Crystal; Symmetry; System; Theory; Average volume per atom [Å³/atom]; experimental value
C11H24Cl6Al2Te2; P-1, #2; -; HSE06+D3; 13.4; -
TiMoMn4; F-43m; -0.8% biaxial strain in the (001) plane; DFT (r2SCAN); 12.2; -
C2N2Te; Cmce; -; r2SCAN+D3(BJ); 21.8; -
Y2CoPdC; P4/mmm, #123; -; SevenNet-0 (machine-learned potential); 17.8; -
DyRu2Si2; I4/mmm, #139; -; PET-OMat-S (machine-learned potential); 16.7; volume = 16.04 Å³/atom (diffraction)
In9GaPb2; P4/mmm; +0.5% biaxial strain in the (010) plane; PET-OMat-S (machine-learned potential); 27.6; -
MgAl2SiO6; R3, #146; -; SevenNet-l3i5 (machine-learned potential); 8.9; -
calcium plumbate; I4/mmm, #139; -; DFT (PBEsol); 15.0; Ca2PbO4 (Pbam): volume = 13.73 Å³/atom (diffraction)
Cs2LiRhF6; P-3m1; -2% uniaxial strain along [11-20]; DFT (r2SCAN); 16.9; -
Nb3W6Ta2Mo; Immm, #71; at 1.5 GPa; PET-MAD-S 1.6 (machine-learned potential); 16.6; -
In4BSb2As3; R3m; -; DFT (r2SCAN); 28.3; -
Au2AlGaO4; R-3m, #166; -; DFT (r2SCAN); 11.6; -
CaVS3; Pnma, #62; -; HSEsol; 18.5; -
La3YLu2O9; P3m1, #156; -1% (10-10) biaxial strain; DFT (r2SCAN); 14.6; -
Nb2MoO8; Cmm2, #35; -2.4% [010] uniaxial strain; WC; 13.8; -
Zn3SnO; Pm-3m; -; DFT (PBEsol); 15.5; -
CoNi8CuSn2; P3m1; -; r2SCAN+rVV10; 12.0; -
Al2GeS; I-42d, #122; at 2 GPa; hybrid DFT (HSE06); 21.3; -
strontium oxide; P63/mmc, #194; -1% (11-20) biaxial strain; DFT (r2SCAN); 16.8; unstrained SrO (Fm-3m): volume = 14.99 Å³/atom (diffraction)
bismuth diselenide; C2/m, #12; -3.6% [010] uniaxial strain; HSE06+D3; 27.3; -
TaTi2W3Al2; C2, #5; -; optB88-vdW; 16.2; -
Cu7In; Fm-3m; -; r2SCAN-L; 13.0; -
HfCoPdIn; P-43m, #215; -; MACE-MPA-0 (machine-learned potential); 16.5; -
Pb2BeCd3Se6; P3m1, #156; -; DFT (PBEsol); 29.1; -
Ti6PdSn; P3, #143; -; PET-OMat-S (machine-learned potential); 17.1; -
chalcopyrite zinc tin arsenide; -; +1.6% [110] uniaxial strain; hybrid DFT (HSE06); 25.7; unstrained ZnSnAs2 (I-42d): volume = 25.04 Å³/atom (diffraction)
Ni2Pd2Si; Cmmm, #65; -; DFT (PBEsol); 13.1; -
titanium dioxide(B); C2/m, #12; -; Buckingham (force field); 11.9; TiO2 (P42/mnm): volume = 10.41 Å³/atom (diffraction)
In3Ga2P2As3; Imm2; -1.2% biaxial strain in the (010) plane; DFT (r2SCAN); 24.6; -
MgZrCoIn; F-43m; -; optB86b-vdW; 16.9; -
carbon ditelluride; P42/mnm, #136; -; vdW-DF-cx; 33.5; -
WGa2OF5; I4mm, #107; -; DFT (PBEsol); 16.5; -